Calculated properties

HSE12s gives Ta6IrPd (I4/mmm) a computed bandgap energy of 0.00 eV.

vdW-DF2 gives Ga5P4Sb (Cm, monoclinic) (on the lattice of Ga5As4Sb) (remark: doubtful: the gap is so narrow that the bands may be crossed or inverted) a computed bandgap energy of 0.09 eV.

r²SCAN predicts that B2 CuPd (Pm-3m, cubic) (at 8 GPa) has a computed bandgap energy of 0.00 eV. Measurements on CuPd (Pm-3m) at ambient pressure find a band gap of 0 eV (metallic, no gap).

HSE gives Fe2RuOsP8 (C2/m, monoclinic) (-1% uniaxial strain along [001]) a computed bandgap energy of 1.15 eV.

r2SCAN+D4 predicts that Al2SrO4 (C2, monoclinic) (+1.5% biaxial strain in the (010) plane) has a computed bandgap energy of 4.75 eV. Measurements on unstrained Al2SrO4 (P21) find a band gap of 6.5 eV.

M05-2X predicts that AlHI (Immm, orthorhombic) (on the lattice of InHI) has a computed bandgap energy of 4.18 eV.

HSE gives CuLuGe (P63/mmc, hexagonal) a computed bandgap energy of 0.00 eV.

HSE gives Pt3YP (P4mm, tetragonal) a computed bandgap energy of 0.00 eV.

HSE predicts that BeO (I4/m, tetragonal) (+1.5% biaxial strain in the (001) plane) has a computed bandgap energy of 8.12 eV. When unstrained BeO (P63mc) is measured, the band gap is 10.6 eV.

r²SCAN predicts that CuNiRu (I4mm, tetragonal) has a computed bandgap energy of 0.00 eV.

PBEsol0 gives Zn3S2Te (P3m1, trigonal) (-0.5% biaxial strain in the (0001) plane) a computed bandgap energy of 1.82 eV.

HSEsol+SOC gives TiO3 (Cmcm, orthorhombic) a computed bandgap energy of 3.83 eV.

revPBE0 predicts that LiCsTeCl6 (P312, trigonal) (at 2 GPa) has a computed bandgap energy of 4.52 eV.

r²SCAN gives rhombohedral NbLiO3 (R3c, rhombohedral) (+1% biaxial strain in the (11-20) plane) a computed bandgap energy of 3.97 eV. Measurements on unstrained NbLiO3 (trigonal, R3c) find a band gap of 4.0 eV.

HSE gives BeMg4S4Te (R3m) a computed bandgap energy of 1.94 eV.

DD-PBE0 gives In2ScYN4 (C2/m, monoclinic) (-2.4% biaxial strain in the (001) plane) a computed bandgap energy of 2.87 eV.